Heusler TiFe2Ga: theory against experiment

Lattice constant a
- expt.: 5.854 Å (diffraction)
- calculated, PBEsol: 5.751 Å

Volume
- expt.: 12.54 Å³/atom (diffraction)
- calculated, PBE: 12.38 Å³/atom
- calculated, r2SCAN: 13.24 Å³/atom
- calculated, MACE-MPA-0 (machine-learned potential): 12.48 Å³/atom
- calculated, OFR2: 11.95 Å³/atom
- calculated, r²SCAN+rVV10: 13.07 Å³/atom
- calculated, MS2: 11.96 Å³/atom
- calculated, PET-OMat-S (machine-learned potential): 12.38 Å³/atom
- calculated, SevenNet-0 (machine-learned potential): 12.35 Å³/atom
- calculated, revTPSS: 11.91 Å³/atom
- calculated, LDA: 11.52 Å³/atom
- calculated, r²SCAN-L: 12.21 Å³/atom
- calculated, PBEsol: 11.89 Å³/atom